Simulation summary

compound & symmetry & case & experiment & method & calculated band gap [eV] \\
\hline
monoclinic C$_2$H$_2$N$_6$O$_4$ & No. 14 & at 2 gigapascals & - & DD-PBE0 & 6.5 \\
orthorhombic GeLi$_8$O$_8$Sn & No. 38 & [010], [001] shear strain component = +1.5% & - & GW (G₀W₀@r2SCAN) & 6.0 \\
TiCo2IrSi5 & P3m1 & -0.5% biaxial strain in the (0001) plane & - & rSCAN & 0.0 \\
orthorhombic AlGaK$_4$Li$_2$P$_4$ & No. 23 & under biaxial strain of +1.5% in the (001) plane & - & r²SCAN & 1.9 \\
tetragonal HfSe$_4$Zn$_2$ & No. 121 & - & - & GGA-PBEsol & 1.4 \\
orthorhombic WP$_2$ (tungsten diphosphide) & No. 36 & [001], [100] shear strain component = +4.5% & unstrained WP2 (Cmc21): band gap 0 eV (a metal, no gap) & GGA-PBEsol & 0.0 \\
Au5Ni4 & C2/m & spins ferromagnetic & - & GGA-PBEsol & 0.0 \\
triclinic C$_3$H$_5$N$_9$ & No. 2 & under biaxial strain of -3% in the (001) plane & - & HSE06+D3 & 4.7 \\
orthorhombic Ag$_3$PSe$_4$ & No. 31 & - & - & PBEsol0 & 2.0 \\
YNi2TaO6 & R3 & - & - & TASK & 2.1 \\
alpha-cristobalite germanium dioxide & - & - & GeO2 (amorphous): optical gap 5.6 eV (absorption edge, fused glass) & HSE06 & 5.6 \\
cubic perovskite lead metastannate & - & - & PbSnO3 (Fd-3m): band gap 2.8 eV (powder, UV-vis diffuse reflectance) & HSE06 & 2.5 \\
orthorhombic PtRu$_3$ & No. 44 & [100], [010] shear strain component = +4.5% & - & GGA-PBEsol & 0.0 \\
Ba2SrWS6 & C2/m & - & - & r²SCAN & 0.6 \\
monoclinic B$_3$Ga$_2$N$_5$ & No. 8 & (010) plane strained biaxially by +1.5%, remaining dimensions unchanged & - & r²SCAN & 3.3 \\
WZ aluminum arsenide & - & -2% [0001] uniaxial strain & unstrained AlAs (phase not stated): band gap 2.2 eV (at 0 or 4 K) & rVV10 & 1.4 \\
monoclinic AlLa$_2$LuO$_6$ & No. 6 & - & - & HSE06@PBE & 5.0 \\
tungstenite (tungsten disulfide) & No. 194 & [11$\bar{2}$0], [1$\bar{1}$00] shear strain component = +3.6% & unstrained WS2 (P63/mmc): band gap 1.4 eV (bulk, indirect) & DD-RSH-CAM & 1.7 \\
La2FeAlO6 & C2/m & +3% biaxial strain in the (001) plane, other dimensions held & - & optB88-vdW & 0.6 \\
tetragonal Cu$_2$O$_5$Ru & No. 107 & (001) plane strained biaxially by -2.4%, remaining dimensions unchanged & - & PBEsol+DMFT & 0.9 \\
LiLu2FeO6 & R-3 & spins up-up-down & - & HSE06 & 2.5 \\
cubic BiBr$_6$InRb$_2$ & No. 225 & - & - & r²SCAN & 0.7 \\
monoclinic HfS$_7$Sn$_3$Te & No. 6 & - & - & LDA & 0.0 \\
orthorhombic CdGa$_2$La$_3$Rh$_2$ & No. 38 & in the La$_3$Rh$_2$InGa$_2$ lattice & - & HSE06 & 0.0 \\